| Crystal | Space group | Case | Functional | Atomic volume [Å3/atom] | measured |
|---|---|---|---|---|---|
| LaRhAl4Si2 | P4/mmm, tetragonal | - | PET-MAD-S 1.6 (machine-learned potential) | 18.0 | - |
| HfRhPb | Pnma, orthorhombic | - | HISS | 19.9 | - |
| Mo3C2 | Cmcm, orthorhombic | - | SevenNet-0 (machine-learned potential) | 11.5 | - |
| sulfur(IV) oxide | I4_1/amd, tetragonal | - | r2SCAN+rVV10 | 10.7 | SO2 (Aea2): volume = 18.45 Å³/atom (143 K, diffraction) |
| TiSiC2 | P6_3mc, hexagonal | under uniaxial strain of -0.75% in the [11-20] direction | DFT (PBEsol) | 11.6 | - |
| MnAuF6 | R-3, rhombohedral | - | DFT (PBEsol) | 13.0 | - |
| Nb3V | Cmcm, orthorhombic | - | SevenNet-0 (machine-learned potential) | 17.3 | - |
| Sc2OS2 | P4/nmm, tetragonal | - | DFT (PBEsol) | 16.8 | - |